Al3Ga3As4Sb2 in Cm, no. 8 | HSE06@PBE | theoretical min. direct gap 1.341 eV
phenacite-type germanium nitride | PBE+D3 | theoretical min. direct gap 2.171 eV
ordered ZnSe0.5Te0.5 in P3m1, no. 156 | HSE06@PBE | theoretical min. direct gap 1.470 eV; vs measured: ZnSe0.5Te0.5 (alloy, F-43m): band gap 2.12 eV
ordered ZnS0.4Te0.6 (11-20) surface in R3m, no. 160, 8.2 Å thin film | DFT (PBEsol) | theoretical min. direct gap 1.835 eV
BaClBr (100) surface in P4/nmm, no. 129, 7.4 Å thin film | PBE0@PBE | theoretical min. direct gap 6.707 eV
ordered InTe0.5Se0.5 in Pmn2_1, no. 31 | HSEsol | theoretical min. direct gap 0.905 eV
BaTeO3 in P21/m | DFT-LDA | theoretical min. direct gap 2.805 eV; vs measured: smallest direct gap 3.8 eV (powder, diffuse reflectance)
wurtzite zinc sulfide (10-10) surface in P6_3mc, no. 186, 16.7 Å thin film | LAK | theoretical min. direct gap 3.008 eV; vs measured: bulk ZnS (2H, P63mc): band gap 3.91 eV (2 K, gap at Gamma)
CsNiCl3-type cesium cadmium bromide (10-10) surface, 19.8 Å thin film | HSE06@PBE | theoretical min. direct gap 4.104 eV; vs measured: bulk CsCdBr3 (P63/mmc): optical gap 4.1 eV (experimental value quoted from earlier work)
LaSbO4 in Pbcn | r2SCAN meta-GGA | theoretical min. direct gap 3.852 eV
Al2CS (11-20) surface in R3m, no. 160, 6.9 Å thin film | HSE06@PBE | theoretical min. direct gap 2.052 eV
GeSb2SeTe3 in R3m, no. 160 | r2SCAN+rVV10 | theoretical min. direct gap 0.381 eV
CdZnSeTe (11-20) surface in R3m, no. 160, 4.3 Å thin film | HSE06 hybrid DFT | theoretical min. direct gap 2.968 eV
YLuCl6 in C2, no. 5, two-dimensional crystal, 1L nanosheet | HSE06@PBE | theoretical min. direct gap 6.692 eV
3C-silicon carbide (110) surface in F-43m, no. 216, 4.6-Å-thick slab passivated with hydrogen | HSE06@PBE | theoretical min. direct gap 3.876 eV; vs measured: bulk SiC (3C, F-43m): smallest direct gap 6.0 eV (298 K)
ordered Sc0.5Al0.5N (110) surface in P4/mmm, no. 123, 8.6 Å thin film | HSEsol | theoretical min. direct gap 2.552 eV
LiBeAs (100) surface in P4/nmm, no. 129, 9.4 Å thin film | r2SCAN+D3(BJ) | theoretical min. direct gap 1.735 eV
rock-salt SnTe in Fm-3m | LDA+SOC | theoretical min. direct gap 0.246 eV; vs measured: band gap 0.2 eV
bismuth telluride in R-3m, no. 166, two-dimensional crystal, 2 layers thick | DFT-LDA | theoretical min. direct gap 0.586 eV; vs measured: bulk Bi2Te3 (R-3m): smallest direct gap 0.18 eV
SrAgSF (100) surface in P4/nmm, no. 129, 8.1 Å thin film | rev-vdW-DF2 | theoretical min. direct gap 0.800 eV
β-indium monoselenide in P6_3/mmc, no. 194, two-dimensional crystal, 1L nanosheet | rVV10 | theoretical min. direct gap 1.395 eV; vs measured: InSe (P63/mmc): band gap 1.34 eV (as the energy of the lowest free exciton, at 17 K, by optical absorption, on a single crystal)
InGa5Se4S2 in Cm, no. 8, two-dimensional crystal, 2 layers thick | r2SCAN+D3(BJ) | theoretical min. direct gap 2.016 eV
ordered Ge0.5Si0.5O2 (100) surface in Cmmm, no. 65, 15.3 Å thin film | WC | theoretical min. direct gap 2.327 eV
wurtzite cadmium telluride (11-20) surface in P6_3mc, no. 186, 6.9 Å thin film | HSE06@PBE | theoretical min. direct gap 2.538 eV; vs measured: CdTe (wurtzite, P63mc): band gap 1.53 eV (nanostructure, micro-photoluminescence)